1. tetragonal BaSrOTe (#123): DFT (LDA) formation energy -1.82 eV per atom
2. cubic KCrF3 (#221): DFT-PBEsol volume 14.0 Å³ per atom [observed: KCrF3 (I4/mcm): volume 14.69 Å³/atom (diffraction)]
3. rhombohedral Ge3Si7 (#160), +1% biaxial strain in the (0001) plane: DFT-PBEsol energy relative to the unstrained cell 2.631 meV/atom, mean in-plane stress, positive in tension 1.979 GPa
4. FeOCl-type ZrNBr, +1.6% biaxial strain in the (001) plane: r2SCAN+D3(BJ) mean in-plane stress, positive in tension 3.145 GPa
5. trigonal ZrPt2Se6 (#164): DFT-HSE06 calculated band gap 0.00 eV
6. hexagonal LiBr (#194): DFT-r2SCAN volume 20.7 Å³ per atom [observed: LiBr (Fm-3m): volume 20.81 Å³/atom (diffraction)]
7. rhombohedral Li2PbTeO6 (#146): SevenNet-l3i5 (machine-learned potential) elastic constant C44 64.89 GPa, Poisson's ratio (Hill average) 0.244, longitudinal speed of sound in a polycrystal 5.263 km/s, transverse speed of sound in a polycrystal 3.061 km/s, elastic Debye temperature 448.8 K
8. orthorhombic Ga3In2Sb5 (#44): DFT-PBEsol formation energy -0.09 eV per atom
9. orthorhombic VMoGe2Si2 (#22): DFT-PBEsol (remark: doubtful: it includes the strain energy of another functional's geometry) formation energy -0.33 eV per atom
10. rhombohedral Ru4Ge3Si (#146): DFT-PBE formation energy -0.34 eV per atom
11. monoclinic Ag3PO4 (#15), +1% biaxial strain in the (010) plane: PET-OMat-S (machine-learned potential) volume 14.6 Å³ per atom [observed: unstrained Ag3PO4 (P-43n): volume 13.68 Å³/atom (diffraction)]
12. PdPtAsI, 2D form, +1% biaxial strain in its plane: DFT-PBE (remark: doubtful) work function 4.80 eV
13. GeSb2S4, sheet: MACE-MPA-0 (machine-learned potential) formation energy -0.19 eV per atom
14. η-AuSn4 (Ccce), -1.2% biaxial strain in the (100) plane: DFT-PBE volume 26.0 Å³ per atom [observed: unstrained AuSn4 (Aea2): volume 24.84 Å³/atom (diffraction)]
15. WC-type MoN: DFT (LDA) lowest optical phonon at the zone centre (negative if imaginary) 528.8 cm⁻¹
16. orthorhombic CrFePtPd (#25), +1.12% shear strain between [001] and [010]: DFT-r2SCAN density of states within about 0.4 eV of the Fermi level 0.726 states/eV per atom, largest spin moment on one atom 3.212 μB
17. tetragonal Mg2SSe (#123), +0.75% uniaxial strain along [110]: GW (G₀W₀@PBE) calculated band gap 3.43 eV
18. monoclinic ZrO2 (P21/c): PET-MAD-S 1.6 (machine-learned potential) volume 11.8 Å³ per atom [observed: volume 11.74 Å³/atom (diffraction)]
19. orthorhombic AsNbO4 (#33): DFT-PBEsol longest distance from Nb to its first shell of neighbours 2.199 Å
20. trigonal Cs2TiF6 (#164), +1.5% biaxial strain in the (0001) plane: DFT-PBEsol strain normal to the (0001) plane -1.347 %
21. cubic NbAl2 (#225): AM05 density of states within about 0.2 eV of the Fermi level 1.081 states/eV per atom, mean Fermi velocity 3.839 10⁵ m/s
22. tetragonal Ca4SeTe3 (#115): MS2 (remark: doubtful: it includes the strain energy of another functional's geometry) formation energy -1.56 eV per atom
23. trigonal Ta2VCN2 (#156), on the lattice of Ta2NbCN2: DFT-PBE density of states within about 0.2 eV of the Fermi level 0.536 states/eV per atom
24. tetragonal MoRuN (#119), at 8 GPa: DFT-PBE calculated band gap 0.00 eV
25. Fe4GeSi3 (R3), +3% biaxial strain in the (0001) plane: DFT-PBEsol strain normal to the (0001) plane -1.718 %
26. monoclinic ZrPtS4 (#10), +3% uniaxial strain along [001], other dimensions held: LDA (VWN) calculated smallest direct gap 0.744 eV
27. cubic YSn3 (#225): rev-vdW-DF2 lowest optical phonon at the zone centre (negative if imaginary) 71.93 cm⁻¹
28. tetragonal Ga4SbAs2P (#111): PBE+D3 formation energy -0.31 eV per atom
29. orthorhombic KScZr2O6 (#25): MACE-MPA-0 (machine-learned potential) volume 14.8 Å³ per atom
30. trigonal PtBi2 (#157): DFT (LDA) volume 25.1 Å³ per atom [observed: PtBi2 (Pa-3): volume 25.09 Å³/atom (diffraction)]
31. orthorhombic Pb2SbTaO6 (#25), at 1.5 GPa: DFT-PBE mean electron effective mass 0.53 electron masses
32. MgZnO2 (P3m1), -4.5% biaxial strain in the (0001) plane, other dimensions held: GW (G₀W₀@PBE) calculated band gap 3.87 eV [observed: Mg0.5Zn0.5O (alloy): band gap 4.5 eV (film, metastable solid solution)]